Calculated properties

Crystal, Space group, System, Method, Remark, Result, observed
Ag2Rb5KBr4, No. 12, -, HSE06, -, Debye characteristic temperature from elastic data 123.7 K, -
C8H2Cl4O4, No. 12, -, HSE06+D3, -, smallest first-neighbour distance of chlorine 1.701 Å; maximum distance from Cl to its first-shell neighbors 1.701 Å, -
ScRhAuSn, I-4m2, -, LDA (VWN), -, density of electronic states g(E) within roughly 0.2 eV on either side of the Fermi level 0.623 states/eV per atom; average Fermi velocity 3.592 10⁵ m/s, -
wolframite-type gallium tantalate, -, -, r2SCAN, -, median of the optical transition energies 8.803 eV, -
ytterbium niobate (YbNbO4), No. 141, -, PET-OMat-S (machine-learned potential), -, atomic volume 14.4 Å3/atom, -
Fe2Pt3Pd2, C2/m, -, optPBE-vdW, doubtful: it includes the strain energy of another functional's geometry, formation energy -0.07 eV per atom, -
PbCu2BeSe4, No. 42, -, MACE-MPA-0 (machine-learned potential), -, atomic volume 22.8 Å3/atom, -
CdMgTe2, No. 38, "+3% uniaxial strain along [010], other dimensions held", r2SCAN, -, "median of the optical transition energies 5.051 eV; energy difference ΔE with respect to the unstrained lattice 2.756 meV per atom; uniaxial stress (+ tensile, − compressive) 0.931 GPa", -
SrGeH6, R-3m, -, r2SCAN, -, calculated bandgap 1.00 eV, -
TiNbPt14, P-1, -, r2SCAN+rVV10, -, density of electronic states g(E) within roughly 0.4 eV on either side of the Fermi level 0.823 states/eV per atom, -
UBi2O6, P-3m1, -, PBEsol+SOC, -, harmonic average of the effective mass of holes over crystal directions 1.431 m0, -
calcium pyroantimonate (Ca2Sb2O7), No. 4, -, PBEsol, doubtful, static relative permittivity 18.6, -
Zn2SeTe, No. 160, R3m order with 50% unlike pairs, PET-OMat-S (machine-learned potential), -, atomic volume 26.6 Å3/atom, -
K3BAs2, No. 15, -, rSCAN, -, electron effective mass m* 0.58 m0, -
NiCe, No. 221, -, r2SCAN, -, atomic volume 19.4 Å3/atom, -
cuprite cuprous oxide, -, +4.5% shear strain between [110] and [001], HSE06, -, calculated bandgap 1.91 eV, "unstrained Cu2O (cuprite, Pn-3m): band gap = 2.2 eV"
Mg4CdS2Se3, No. 44, -, r2SCAN, -, electron effective mass m* 0.24 m0, -
Al2TiLa3O9, No. 164, -, r2SCAN, -, calculated bandgap 0.00 eV, -
C16H28CuN2O2, No. 15, -0.75% biaxial strain in the (100) plane, vdW-DF-cx, -, highest spin magnetic moment among all atomic sites 0.496 Bohr magnetons, -
CsSiH, No. 11, -, LMBJ, -, electron effective mass m* 0.39 m0, -
Co2MnGe, No. 225, +1.5% biaxial strain in the (001) plane, PBEsol, -, net spin moment 1.25 μB per atom, "unstrained Co2MnGe (Fm-3m): saturation moment per atom = 1.25 μB (polycrystal, 4.2 K, magnetisation at 70 kOe)"
arsenic pentaselenide (As2Se5), No. 12, -, rev-vdW-DF2, -, formation energy -0.03 eV per atom, -
TiLa3O4Cl5, No. 62, -1% biaxial strain in the (100) plane, r2SCAN+D3(BJ), -, "harmonic average of the effective mass of holes over crystal directions 0.911 m0; energy difference ΔE with respect to the unstrained lattice 1.632 meV per atom; average in-plane normal stress (+ tensile, − compressive) -1.387 GPa", -
neon (Ne), No. 225, -, rVV10, doubtful: two programs disagree under rVV10, atomic volume 18.5 Å3/atom, -
CoRuMo2, No. 123, -, r2SCAN+rVV10, -, atomic volume 13.6 Å3/atom, -
V2CrBaO8, No. 164, -, r2SCAN, -, density ρ 3.829 g/cm3; average nearest-neighbor distance 1.808 Å; lattice constant a 5.454 Å; unit cell dimension c 7.057 Å; average nearest-neighbor distance at the 6-coordinate Cr site 1.886 Å, -
scandium oxyfluoride (ScOF), No. 59, -, rev-vdW-DF2, doubtful, harmonic average of the effective mass of holes over crystal directions 1.407 m0, -
Sr4CuAuAs2, P4/mmm, P4/mmm order with 33% unlike pairs, PBEsol, doubtful, density of electronic states g(E) within roughly 0.4 eV on either side of the Fermi level 0.433 states/eV per atom, -
Ni2PtCo3Fe2, No. 25, -, r2SCAN, -, atomic volume 11.7 Å3/atom, -
HfZrLiCuSn4, Pmm2, -, MACE-MPA-0 (machine-learned potential), -, compression modulus 92 GPa, -
CuAu, No. 221, -2.4% biaxial strain in the (001) plane, EAM (force field), -, "energy difference ΔE with respect to the unstrained lattice -0.770 meV per atom; average in-plane normal stress (+ tensile, − compressive) 0.709 GPa", -
Ga2Li2S3Te, No. 5, -, PBEsol, -, calculated Eg (direct) 2.489 eV, -